Calculated properties

DFT-PBEsol predicts that hexagonal MgO [P6_3/m] has a mean atomic volume of 14.3 Å3/atom. Experimentally, MgO (Fm-3m) has a volume of 9.35 Å³/atom (300 K, diffraction).
DFT-HSE06 predicts that Sc2Se3 [R-3c] has a mean atomic volume of 24.2 Å3/atom.